[SCAN] Al2In4P3As3 (P3m1): formation energy = -0.4 eV per atom
[DFT-r2SCAN] ZnRhSr2 (Amm2): density = 5.034 g/cm³, mean distance to the nearest neighbour = 2.829 Å, lattice constant a = 4.372 Å, lattice constant b = 4.524 Å, lattice constant c = 11.46 Å, shortest distance from Rh to another atom = 2.498 Å
[r2SCAN+D3(BJ)] TiSe2 (P63mc): bulk modulus = 37 GPa
[DFT-PBEsol] PdMnN2 (I-42d), -2.4% uniaxial strain along [100]: density of states within about 0.2 eV of the Fermi level = 0.715 states/eV per atom, energy relative to the unstrained cell = 1.188 meV/atom, uniaxial stress, positive in tension = -1.845 GPa
[DFT-r2SCAN] Sn2MoS3Se3 (R3) (remark: doubtful: it includes the strain energy of another functional's geometry): formation energy = -0.5 eV per atom
[DFT-r2SCAN] NbVN2 (Fdd2): density of states within about 0.4 eV of the Fermi level = 0.181 states/eV per atom, energy relative to the Imm2 order = 8.600 meV/atom
[rev-vdW-DF2] VHf2Se4Te2 (P3m1): calculated band gap = 0.0 eV
[SevenNet-l3i5 (machine-learned potential)] Ni2MoW (P4/mmm): formation energy = 0.0 eV per atom
[SevenNet-0 (machine-learned potential)] InCuSbS4 (Imma): volume = 22 Å³ per atom
[MACE-MPA-0 (machine-learned potential)] PtGa2SrO6 (R-3): elastic constant C44 = 25.11 GPa, Poisson's ratio (Hill average) = 0.304, longitudinal speed of sound in a polycrystal = 5.119 km/s, transverse speed of sound in a polycrystal = 2.714 km/s, elastic Debye temperature = 375.0 K
[DFT (LDA)] Ag2Pd6B (Fm-3m) (remark: doubtful: it includes the strain energy of another functional's geometry): formation energy = -0.1 eV per atom
[DFT-r2SCAN] LaBaS2H (P4/nmm): volume = 26 Å³ per atom
[DFT (LDA)] Pt4WMoSi6 (Pm), -3% biaxial strain in the (001) plane: density of states within about 0.4 eV of the Fermi level = 0.227 states/eV per atom
[DFT-r2SCAN] Bi4Pt3La3 (I-43d), +1% biaxial strain in the (001) plane: volume = 27 Å³ per atom
[DFT-PBEsol] Hf4Ba5O13 (I4/mmm), +2% uniaxial strain along [001], other dimensions held: hole mass (harmonic mean over directions) = 1.572 m_e, energy relative to the unstrained cell = 4.391 meV/atom, uniaxial stress, positive in tension = 4.873 GPa
[MACE-MPA-0 (machine-learned potential)] TaPt2Se3Te3 (P3m1) (remark: doubtful: it includes the strain energy of another functional's geometry): formation energy = -0.4 eV per atom
[PBEsol+DMFT] Co7Ru (P-6m2): largest lasting moment of a d shell in the paramagnet = 0.869 μB, largest instantaneous moment of a d shell = 1.656 μB, mass enhancement of the quasiparticles = 2.014
[DFT-r2SCAN] Sc2Cr2CSi2 (C2/m), +2% uniaxial strain along [001]: density of states within about 0.2 eV of the Fermi level = 0.348 states/eV per atom, energy relative to the unstrained cell = 2.910 meV/atom, uniaxial stress, positive in tension = 3.303 GPa
[DFT-r2SCAN] VS (Pnma): volume = 14 Å³ per atom [lab value: volume = 14.11 Å³/atom (diffraction)]
[r2SCAN+D3(BJ)] Zr2HfSe6 (P-31c), +2% biaxial strain in the (0001) plane: mean electron effective mass = 0.61 electron masses
[TM] Ni6PdIr2Fe3 (Pmm2), on the lattice of Fe3Co2PdNi6: density of states within about 0.4 eV of the Fermi level = 0.902 states/eV per atom, spin polarisation near the Fermi level = -27.76 %, largest spin moment on one atom = 2.912 μB
[r2SCAN-L] Pd2Ag3Rh (P4/mmm): net magnetic moment = 0.1 μB per atom
[PBEsol+SOC] rock-salt InP (Fm-3m), +2.4% uniaxial strain along [110], other dimensions held: density of states within about 0.2 eV of the Fermi level = 0.560 states/eV per atom, mean Fermi velocity = 7.190 10⁵ m/s
[HSE06+D3(BJ)] C28H20F4N6 (P21/m), at 1.5 GPa (remark: doubtful: the cell isn't fully relaxed): calculated smallest direct gap = 0.245 eV [lab value: C28H20F4N6 (P21/m) at ambient pressure: optical gap = 0.81 eV (optical charge-transfer band)]